Within r2SCAN+rVV10, perovskite-type SrTiO3 ((110) film at -1% biaxial strain, space group Imm2) (remark: not checked against measurements) is found to have a calculated band-gap energy of 2.37 eV.
Within hybrid DFT (HSE06), (Y, W)-codoped t-ZrO2 (P42/nmc) with dopants on 12.5% and 6.25% of cation sites, respectively (zero external stress, random alloy modelled by one Zr26Y4W2O64 SQS) (remark: not checked against measurements; the tetragonal cell is distorted, and is tetragonal only on average) is found to have a calculated band-gap energy (counting any defect levels) of 4.60 eV.
Hf0.5Zr0.5O2:La (Pca2₁, 6.25% cation-site substitution, 1.56% of O sites vacant for charge balance) ((111)-oriented film at -2% biaxial strain, single Hf15Zr15La2O63 special quasirandom structure) was studied in DFT-PBEsol (remark: not checked against measurements), where its calculated band-gap energy (counting any defect levels) equals 3.68 eV.
Gd-doped monoclinic Hf0.5Zr0.5O2 (P21/c) with Gd on 6.25% of cation sites and charge-compensating vacancies on 1.56% of O sites (in-plane lattice fixed to the polar phase's (001) plane at -3% biaxial strain, most stable orientation of this phase, one Hf15Zr15Gd2O63 special quasirandom structure) was studied in HSE06 on r2SCAN+rVV10 geometries (remark: not checked against measurements; 4f levels left out), where its calculated band-gap energy (counting any defect levels) equals 5.27 eV.
wurtzite AlN with Mg on 25% of the cation sites and Ta on 12.5% of the cation sites ((0001) film at +2% biaxial strain, one quasi-random Al30Mg12Ta6N48 cell, uniform polarization reversal through the layered hexagonal structure) was studied in HSE06 on r2SCAN+rVV10 geometries, where its calculated band-gap energy (at the transition state) equals 1.67 eV.
polar orthorhombic HfO2 (space group Pca2_1) with 6.25% of the cations replaced by Lu and 6.25% by Ta (σ = 0, Hf28Lu2Ta2O64 SQS (one configuration), homogeneous P reversal through Pbcm, O anions traversing the metal planes) was studied in HSE06 on r2SCAN+rVV10 geometries, where its calculated band-gap energy (at the transition state) equals 5.29 eV.
Within HSE06 on r2SCAN+rVV10 geometries, wurtzite AlN doped with 25% La on the cation sites (zero stress, single Al36La12N48 SQS, homogeneous polarization switching via the nonpolar h-BN-like phase) is found to have a calculated band-gap energy (at the transition state) of 2.39 eV.
Within HSE06 on r2SCAN+rVV10 geometries, monoclinic NaNbO3 [#9] (remark: functionals give different space groups) is found to have a calculated band-gap energy of 4.30 eV. In experiments on NaNbO3 (Pbcm), the band gap is 3.78 eV (295 K, spectroscopic ellipsometry).
Within HSE06 on r2SCAN+rVV10 geometries, polar orthorhombic ZrO2 (space group Pca2_1) with 12.5% of the cations replaced by Gd and 12.5% by Nb (zero external stress, random alloy modelled by one Zr24Gd4Nb4O64 SQS) (remark: not checked against measurements; 4f levels left out) is found to have a calculated band-gap energy (counting any defect levels) of 4.60 eV.
Within HSE06 on r2SCAN+rVV10 geometries, zinc blende Zn0.67Mg0.33O with Ge on 2.08% of the cation sites and compensating vacancies on 2.08% of the cation sites (stress-free, one quasi-random Zn30Mg16GeO48 cell) (remark: this method missed its lab check) is found to have a calculated band-gap energy (counting any defect levels) of 2.71 eV.
polar orthorhombic (Pca2_1) ZrO2, Ca on 3.12% of cation sites, compensating O vacancies on 1.56% of O sites, uncompensated O vacancies on 1.56% of O sites (zero external stress, random alloy modelled by one Zr31CaO62 SQS) was studied in HSE06 on r2SCAN+rVV10 geometries (remark: not checked against measurements), where its calculated band-gap energy (counting any defect levels) equals 2.28 eV.
Within r2SCAN+rVV10, layered hexagonal Al0.67Sc0.33N doped with 16.7 cat% La, held flat (epitaxially strained to the (0001) plane of the wurtzite phase at +3% biaxial strain, single Al24Sc16La8N48 SQS) (remark: the same calculation in HSE06 missed its lab check) is found to have a calculated band-gap energy (counting any defect levels) of 1.42 eV.
monoclinic (P21/c) Hf0.5Zr0.5O2 with La on 6.25% of the cation sites and Ta on 6.25% of the cation sites (stress-free, one quasi-random Hf14Zr14La2Ta2O64 cell) was studied in DFT (LDA) (remark: not checked against measurements), where its calculated band-gap energy (counting any defect levels) equals 3.50 eV.
Within HSE06 on r2SCAN+rVV10 geometries, t-HfO2:Mg (P42/nmc) with 3.12% Mg on the cation sublattice and 1.56% charge-compensating V_O on the O sublattice (in-plane lattice fixed to the polar phase's (111) plane at +3% biaxial strain, most stable orientation of this phase, one Hf31MgO63 special quasirandom structure) (remark: not checked against measurements; the tetragonal cell is distorted, and is tetragonal only on average) is found to have a calculated band-gap energy (counting any defect levels) of 5.76 eV.
Within DD-PBE0 on r2SCAN+rVV10 geometries, perovskite-type KNbO3 ((001) film coherently strained by -1% in plane, Cm space group) (remark: not checked against measurements; functionals give different space groups) is found to have a calculated band-gap energy of 3.35 eV.
Within HSE06 on r2SCAN+rVV10 geometries, HfO2:Ba (Pca2₁, 3.12% cation-site substitution, 1.56% of O sites vacant for charge balance) ((111) film, +2% biaxial strain, one Hf31BaO63 SQS, lowest-barrier unconstrained switching path found, 32 f.u.) is found to have a calculated band-gap energy (at the transition state) of 5.77 eV.